First-principles data

ZrSn3S7Se (space group Pm, no. 6), two-dimensional structure, 1 monolayer
functional: LDA
calculated energy band gap: 0.21 eV

Ta5Pd (space group P4/mmm), (101) surface, 12.4 Å film
functional: HISS+SOC
calculated energy band gap: 0.00 eV

WSSe (space group Pm, no. 6), two-dimensional structure, 2 monolayers
functional: HSE06+D3(BJ)
calculated energy band gap: 1.81 eV
measured: WSSe (P3m1): optical gap = 1.84 eV (film, 1 layer, photoluminescence band centre)

ZnAl2Se4 (space group I-42m, no. 121)
functional: HSE06
calculated energy band gap: 3.09 eV
measured: ZnAl2Se4 (I-4): band gap = 3.68 eV (single crystal, 10 K, direct, from A exciton series limit, E||c, excitonic reflection spectra)

TaNi2Al3 (space group P4/mmm), (110) surface, 8.1 Å film
functional: WC
calculated energy band gap: 0.00 eV

Al2Ga3N3As2 (space group C2, no. 5)
functional: PBEsol
calculated energy band gap: 1.04 eV

CsRhSeS (space group R3m, no. 160)
functional: HSE06
calculated energy band gap: 1.95 eV

Y2ScRh3 (space group Cmmm, no. 65), (010) slab, d_slab = 14.1 Å
functional: PBEsol
calculated energy band gap: 0.00 eV

GdNbO4 (space group C2/c, no. 15), (110) slab, d_slab = 9.6 Å
functional: HSE06
calculated energy band gap: 4.94 eV
measured: GdNbO4 (C2/c): optical gap = 4.93 eV (from a fit that allows for excitons, at an unstated temperature, by diffuse reflectance, on a powder)

ilmenite-type ZnSnO3 (space group R-3, no. 148)
functional: r2SCAN+SOC
calculated energy band gap: 2.16 eV
measured: band gap = 3.7 eV (powder, optical absorption)

cotunnite-type MnF2 (space group Pnma), (001) surface, 10.3 Å film
functional: HSE06
remark: not the ground state; doubtful: the cells may differ in a second way, such as a distortion that only some of them made, so their differences needn't come from the stated change
calculated energy band gap: 4.31 eV
measured: bulk MnF2 (rutile, P42/mnm): band gap = 9.0 eV

W4Sn2Te7SSe4 (space group P1, no. 1)
functional: HSE06
calculated energy band gap: 0.00 eV

Sc2IrNi2Pt (space group C2/m, no. 12)
functional: LDA
calculated energy band gap: 0.00 eV

CsCuBr3 (space group I4/mmm, no. 139), (100) slab, d_slab = 7.3 Å
functional: HSE06
calculated energy band gap: 1.04 eV
measured: bulk CsCuBr3 (orthorhombic, face-sharing octahedral dimers, C2221): band gap = 1.8 eV (powder, 300 K, diffuse reflectance UV-Vis)

Mg2Cd4TeSe5 (space group P1, no. 1)
functional: r2SCAN0
calculated energy band gap: 2.96 eV

TiRu3Al2, (010) film, about 13 Å thick ({110} on the underlying cubic axes)
functional: WC
calculated energy band gap: 0.00 eV

VPdTe4 (space group Cm, no. 8)
functional: HSE06+D3(BJ)
calculated energy band gap: 0.00 eV

NbMoSe3Te (space group Pmn21, no. 31), two-dimensional structure, 3 monolayers
functional: HSE06+D3(BJ)
calculated energy band gap: 0.00 eV

CuAg3Bi2O6 (space group Pc, no. 7)
functional: AM05
calculated energy band gap: 0.50 eV

Mg2PtSn (space group P63/mmc), (0001) surface, 8.4 Å film
functional: LDA
calculated energy band gap: 0.00 eV

Ag3O4, (010) film, about 9 Å thick, with S for the outermost O
functional: AM05
calculated energy band gap: 0.00 eV

Rb3CoH6 (space group Fm-3m, no. 225), (110) slab, d_slab = 6.0 Å
functional: HISS+SOC
calculated energy band gap: 3.42 eV

GaAlTeS (space group P3m1, no. 156)
functional: HSE06+D3
calculated energy band gap: 1.65 eV

Ca4GeS5, (100) thin film, around 9 Å in thickness, indices relative to the ordered structure's axes, outermost Ca exchanged for Cd
functional: BLYP
calculated energy band gap: 1.28 eV

VPtS4 (space group C2/m, no. 12), two-dimensional structure, 2 monolayers
functional: r2SCAN+rVV10
calculated energy band gap: 0.00 eV

MoO2 (space group Fm-3m), (311) surface, 8.9 Å film
functional: HSE06
calculated energy band gap: 1.91 eV

Sc4TiAs5, (100) film, about 8 Å thick ({310} on the underlying cubic axes), with Mg for the outermost Sc
functional: HSE06
calculated energy band gap: 0.00 eV

NbRu5Si4 (space group P4/mmm, no. 123), (101) slab, d_slab = 8.6 Å
functional: TM
calculated energy band gap: 0.00 eV

ZnIn2SnSb4 (space group I-42m, no. 121), (100) slab, d_slab = 9.6 Å
functional: HSE06
calculated energy band gap: 0.76 eV

MgTaRu2 (space group Fm-3m)
functional: LDA
calculated energy band gap: 0.00 eV

HgPF6Br (space group P1), sheet, 1 layer
functional: HSE06+D3
calculated energy band gap: 3.84 eV

Sc3PdO (space group Cmcm, no. 63), (110) slab, d_slab = 12.7 Å
functional: r2SCAN
calculated energy band gap: 0.00 eV